DFT results

Formula  Symmetry  Method  Remark  Result  observed
MoN–BAs(001) interface  -  r2SCAN with HSE06 band edges  this method failed a lab check: a barrier's change between two contacts on one III–V crystal; this method failed a lab check: a barrier's change between two nitrides or other such compounds on Si or Ge  electron Schottky barrier 1.14 eV; hole Schottky barrier 0.622 eV  -
Ti(10-10) [P63/mmc] on LuPO4(110) [I41/amd]  -  r2SCAN+rVV10  this method failed a lab check: work of separation  interfacial work of separation 1.85 J/m²  -
TiGe2 on AlGaSb2(110)  -  DFT-r2SCAN  -  interfacial energy 1.13 J/m²  -
Hf9HgPb2  P4/mmm  DFT-r2SCAN  -  net magnetization 0.0 Bohr magnetons per atom  -
PdCoO2(0001) [R-3m] on Bi2Ru2O7(111) [Fd-3m]  -  r2SCAN+rVV10  -  minimum atom–atom distance between film and substrate 1.99 Å  -
ZnSe(100) [F-43m]/Cu2ZnSnSe4(100) [I-4] interface  -  r2SCAN+rVV10 with HSE06 band edges  -  valence-band edge of ZnSe above that of Cu2ZnSnSe4 -0.632 eV; conduction-band edge of ZnSe above that of Cu2ZnSnSe4 0.947 eV  -
CoSi2(110) [Fm-3m] on CaS(100) [Fm-3m]  -  r2SCAN+rVV10  this method failed a lab check: work of separation  interfacial work of separation 0.704 J/m²  -
Ru(10-10) [P63/mmc] on NdGa2(10-11) [P6/mmm]  -  r2SCAN+rVV10  -  interfacial work of separation 3.68 J/m²; minimum atom–atom distance between film and substrate 2.52 Å; ΔΦ (Ru relative to NdGa2) 0.854 eV  -
HfTaC2  R-3m  DFT-r2SCAN  -  G-modulus 220 GPa; Young's modulus 528 GPa  HfTaC2 (alloy, Fm-3m): Young's modulus = 559.3 GPa
P63/mmc BN(0001) on Cmce Ba2PdF6(111)  -  r2SCAN+rVV10 with HSE06 band edges  -  valence-band edge of BN above that of Ba2PdF6 -0.0462 eV; conduction-band edge of BN above that of Ba2PdF6 1.45 eV  -
CoNi  Pmma  DFT-PBEsol  -  calculated density 9.38 g/cc; E_compound − E_competing phases 12 meV atom⁻¹; density of states at the Fermi level 0.98 per eV per atom  -
MgB2(0001) [P6/mmm] on HfMo2(111) [Fd-3m]  -  r2SCAN+rVV10  -  interfacial work of separation 7.83 J/m²; minimum atom–atom distance between film and substrate 2.38 Å; ΔΦ (MgB2 relative to HfMo2) 2.26 eV  -
SnF4(001) [I4/mmm] on CuAlTe2(001) [I-42d], lattice match 2  -  r2SCAN+rVV10  -  minimum atom–atom distance between film and substrate 1.66 Å; interfacial dipole energy 2.45 eV  -
ZnSiN2(010) [Pna21]/AlP(110) [F-43m] interface  -  r2SCAN+rVV10 with HSE06 band edges  -  valence-band edge of ZnSiN2 above that of AlP -1.24 eV; conduction-band edge of ZnSiN2 above that of AlP 1.38 eV  -
P6/mmm NdGa2(0001) on F-43m GaSb(111)B, fit 4  -  r2SCAN+rVV10  -  minimum atom–atom distance between film and substrate 3.14 Å; interfacial dipole energy -1.74 eV  -
ML PtS2 in contact with Ti3C2Cl2  -  r2SCAN+rVV10 with HSE06 band edges  this method failed a lab check: a barrier's change between two contacts, against spectra  electron Schottky barrier 0.441 eV; hole Schottky barrier 2.21 eV  -
Sr3V2O8(0001) [R-3m] on Ga2O3(01-12) [R-3c]  -  r2SCAN+rVV10  -  interfacial work of separation 1.21 J/m²; minimum atom–atom distance between film and substrate 1.95 Å; interfacial dipole energy -3.11 eV  -
NbSe2(0001) [P63/mmc] on TaRu(101) [P4/mmm]  -  r2SCAN+rVV10  -  interfacial work of separation 2.29 J/m²; minimum atom–atom distance between film and substrate 2.48 Å; ΔΦ (NbSe2 relative to TaRu) 1.09 eV  -
CaSnO3(01-12) [R-3]/Si(110) [Fd-3m] interface  -  r2SCAN+rVV10 with HSE06 band edges  -  valence-band edge of CaSnO3 above that of Si -3.46 eV; conduction-band edge of CaSnO3 above that of Si 0.228 eV  -
Nb2CS MAX phase  -  DFT-r2SCAN  -  calculated density 6.91 g/cc; E_compound − E_competing phases 18 meV atom⁻¹; cohesive energy per atom 6.80 eV atom⁻¹; density of states at the Fermi level 0.44 per eV per atom  -
monolayer SnS2 on TaS2  -  r2SCAN+rVV10 with HSE06 band edges  this method failed a lab check: a barrier's change between two contacts, against spectra  electron Schottky barrier 1.09 eV; hole Schottky barrier 1.37 eV  -
CaZrO3(010) [Pnma]/CsPbCl3(100) [Pm-3m] interface  -  r2SCAN+rVV10 with HSE06 band edges  -  valence-band edge of CaZrO3 above that of CsPbCl3 -2.61 eV; conduction-band edge of CaZrO3 above that of CsPbCl3 1.47 eV  -
V2O5(001) [P21/m]/RbErS2(0001) [R-3m] interface  -  r2SCAN+rVV10 with HSE06 band edges  4f levels left out  valence-band edge of V2O5 above that of RbErS2 -2.22 eV; conduction-band edge of V2O5 above that of RbErS2 -2.55 eV  -
CuAu3(100) [Pm-3m] on ZrN(100) [Fm-3m]  -  r2SCAN+rVV10  -  interfacial work of separation 2.20 J/m²; minimum atom–atom distance between film and substrate 2.80 Å; ΔΦ (CuAu3 relative to ZrN) 2.89 eV  -
Fm-3m SrF2(110) on P63/mmc YSF(10-10), fit 2  -  r2SCAN+rVV10  -  interfacial work of separation 0.503 J/m²; minimum atom–atom distance between film and substrate 2.33 Å; interfacial dipole energy -1.19 eV  -
cubic ordered ZnTe0.125Se0.875  F-43m  DFT-r2SCAN  -  calculated density 5.33 g/cc; E_compound − E_competing phases 13 meV atom⁻¹; cohesive energy per atom 2.79 eV atom⁻¹  -
triclinic LaBN2  P-1  DFT-r2SCAN  -  calculated VBM–CBM gap 2.5 eV  -
InAlP (In content 68.75%)/Ge heterojunction grown on Ge(110)  -  HSE06 + SOC  -  valence-band edge of In0.6875Al0.3125P above that of Ge -1.06 eV; calculated band gap E_g of In0.6875Al0.3125P 2.00 eV; calculated band gap E_g of Ge 0.716 eV  -
LiI(100) [Fm-3m] on Na3AgO2(110) [Ibam]  -  r2SCAN+rVV10  -  interfacial work of separation 0.784 J/m²; minimum atom–atom distance between film and substrate 1.72 Å; interfacial dipole energy 1.40 eV  -
CaWO4(112) [I41/a] on CdSe(10-10) [P63mc], lattice match 2  -  r2SCAN+rVV10  -  interfacial work of separation 0.620 J/m²; minimum atom–atom distance between film and substrate 2.30 Å; interfacial dipole energy -0.218 eV  -
F-43m ZnS(110) on Pbcn BiVO4(010)  -  r2SCAN+rVV10  -  interfacial work of separation 0.415 J/m²; minimum atom–atom distance between film and substrate 2.04 Å; interfacial dipole energy 0.312 eV  -
NaSbO3/PbTi0.75Ge0.25O3 on NdGaO3(001)  -  a dielectric-dependent hybrid + SOC  this method failed a lab check: barrier for electrons  conduction-band edge of PbTi0.75Ge0.25O3 above that of NaSbO3 0.932 eV  -